| formula | space group | system | theory | remark | result | experiment |
|---|---|---|---|---|---|---|
| zircon-type scandium vanadate | - | - | DFT-r2SCAN | - | high-frequency dielectric constant ε∞ (r2SCAN) 4.66 | - |
| CuAu-I ordered InGaAs2 | P-4m2, #115 | - | r2SCAN+rVV10 | - | a-axis lattice thermal conductivity at 300 K (r2SCAN, phonon BTE) 21.80 W m-1 K-1; lattice thermal cond. κ_latt ∥ b (T = 300 K, r2SCAN, Boltzmann eq.) 21.80 W m-1 K-1; c-axis lattice thermal conductivity at 300 K from the Boltzmann transport equation with r2SCAN 19.13 W m-1 K-1; phonon MFP at 50% of cumulative κL at 300 K from the Boltzmann transport equation with r2SCAN 228.9 nm; average lattice thermal conductivity κL at 300 K without isotope scattering (Boltzmann transport equation, r2SCAN) 21.02 W m-1 K-1; r2SCAN BTE 4ph share of heat-carrying phonon scattering at T = 300 K 12.3 % | In0.5Ga0.5As (alloy, F-43m): thermal conductivity = 0.05 W/(cm K), or 5 W/(m K) (polycrystal, lattice part, minimum of the alloy series) |
| tetradymite-type Sb2Te2Se | R-3m, #166 | - | DFT-HSE06 | - | computed energy gap 0.39 eV | band gap = 0.34 eV (296 K, optical transmission) |
| Li4F3 | R-3m, #166 | - | r2SCAN+rVV10, for the best-conducting or the mean polarisation | - | photon energy at which the interband ε2 reaches 1 for the best-conducting or the mean polarization 11.26 eV; Epl of the lowest plasmon mode (best-conducting or average polarization) 3.06 eV | - |
| TaI2Br2 | Immm, #71 | - | AMSET without the carriers' screening of phonons (r2SCAN's bands fitted to HSE06's, with spin-orbit coupling) | - | Fröhlich scattering fraction for holes in the impurity-free crystal at 900 K 92 %; p-type power factor anisotropy at 900 K (AMSET, best-axis peak over worst-axis value at the same doping) 2.0; maximum p-type power factor along the best axis at 900 K from AMSET 3.1 μW/(cm K²); p-type conductivity at p = 10¹⁹ cm⁻³ and 900 K (AMSET) 0.00 S/cm; hole mobility at p = 10¹⁹ cm⁻³ and 900 K (AMSET) 0.0 cm² V⁻¹ s⁻¹ | - |
| zircon-type scandium phosphate | I41/amd, #141 | - | r2SCAN+rVV10 | - | G-modulus 91 GPa; modulus of elasticity in tension 233 GPa | - |
| calcium magnesium nitride (CaMg2N2) | P-3m1, #164 | - | TASK | - | computed TASK lowest direct band gap minus fundamental band gap 0.16 eV | - |
| Ba2LuO4 | I4/mmm, #139 | - | r2SCAN, with independent particles | - | imaginary refractive index k of the film at 248 nm 0.05; index of refraction of the film at 248 nm 2.24 | - |
| In2AlP3 | Imm2 | (010) surface | DFT-r2SCAN | - | surface energy σ 0.75 J/m^2 | - |
| Ni3Se4O10Cl2 | C2/m | - | r2SCAN+U with the gap of HSE06, with independent particles | - | imaginary refractive index k of the film at 193 nm 0.85; index of refraction of the film at 193 nm 2.45 | - |
| GdPt2Si2 | P4/nmm | (101) surface | r2SCAN+rVV10 | - | work function 3.40 eV | - |
| cesium hexachlorogermanate (Cs2GeCl6) | Fm-3m, #225 | - | rev-vdW-DF2 | - | total magnetic moment per atom 0.00 μB/atom | - |
| cesium zinc phosphate (CsZnPO4) | Pna21, #33 | - | DFT-r2SCAN | - | atomic volume 16.8 A^3/atom | volume = 16.83 Å³/atom (diffraction) |
| K2MgSnTe4 | I-42m, #121 | - | G0W0 from r2SCAN | - | onset energy of fast electron-initiated impact ionization (G0W0) 7.22 eV; computed G₀W₀ bandgap Eg entering the impact ionisation rates 2.32 eV; onset energy of fast impact ionization for holes (G0W0) 6.2 eV; hot-electron lifetime 15 eV above the conduction band edge (G0W0) 0.58 fs | - |
| Cs6HgO2 | P-31m, #162 | (11-21)-oriented surface | r2SCAN+rVV10 | perhaps lowered by a distortion | surface energy σ 0.13 J/m^2 | - |
| SnTa2Se4 | Imm2, #44 | - | DFT-r2SCAN | - | formation enthalpy -0.75 eV/atom | - |
| Co3Al2B2 | Cmmm, #65 | - | DFT-r2SCAN | - | total magnetic moment per atom 0.32 μB/atom | - |
| La3NbO7 | Cmcm, #63 | - | DFT-HSE06 | - | computed energy gap 4.46 eV | La3NbO7 (phase not stated): band gap = 3.9 eV (powder) |
| MnFe5Al6 | P4/mmm, #123 | - | DFT-r2SCAN | - | atomic volume 12.9 A^3/atom | - |
| NaInSn2 | P212121, #19 | - | r2SCAN+rVV10 | - | maximum directional lattice thermal conductivity at 300 K from the Boltzmann transport equation with r2SCAN 1.08 W m-1 K-1 | - |
| FeBi2 | I4/mcm, #140 | - | DFT-r2SCAN | - | formation enthalpy 0.36 eV/atom | - |
| Ta7Mo5 | P4/mmm, #123 | (1 1 0)-oriented surface | DFT-r2SCAN | - | work function 4.70 eV | - |
| Hg6Tl | P4/mmm | - | DFT-r2SCAN | - | total magnetic moment per atom 0.00 μB/atom | - |
| SnGeO4 | Cmmm, #65 | - | phonons at Γ and the response to a field (r2SCAN) | - | εs (AMSET input) 12.5; effective polar optical phonon energy ħω_po 76 meV | - |
| arsenic pentasulfide (As2S5) | Fdd2, #43 | (0 1 1)-oriented surface | DFT-r2SCAN | - | surface energy σ 0.15 J/m^2 | - |
| AgCd2AlTe4 | I-42m, #121 | - | DFT-r2SCAN | - | formation enthalpy -0.50 eV/atom | - |
| NaCuTiS3 | Pnma, #62 | - | DFT-HSE06 | - | computed lowest direct bandgap 0.93 eV | - |
| Mg2ZnSe2S | Cc, #9 | - | DD-RSH-CAM with spin-orbit coupling | - | computed energy gap 4.17 eV | - |
| švenekite (calcium dihydrogen arsenate) | - | - | DFT-HSE06 | - | computed energy gap 6.13 eV | - |
| CsCuZrS3 | Cmcm, #63 | - | DFT-HSE06 | - | formation enthalpy -1.45 eV/atom | - |
| hP12-WB2 | P63/mmc | - | the Boltzmann equation for a metal (r2SCAN, scaled by Ziman's formula, with PBEsol's spin-orbit correction) | - | phonon contribution to the resistivity at 77 K from Ziman's formula with the r2SCAN functional and any spin-orbit coupling (SOC) correction 1.39 μΩ·cm | - |
| ferroelectric LiNbO3 | R3c | - | Boltzmann equation in r2SCAN | - | off-diagonal share of κ_lat at 300 K with the r2SCAN meta-GGA 10.13 %; ratio of κL in the most conductive direction to that in the least conductive at 300 K (Boltzmann transport, r²SCAN) 1.34; κ_lat along the lowest-conductivity axis (T = 300 K, BTE, r²SCAN) 4.12 W m-1 K-1; average frequency-normalised phonon broadening at 300 K at the r2SCAN level 3.0 %; BTE-calculated mean phonon thermal conductivity κph at 300 K using the r²SCAN functional 4.59 W m-1 K-1 | thermal conductivity = 4.6 W/(m K) |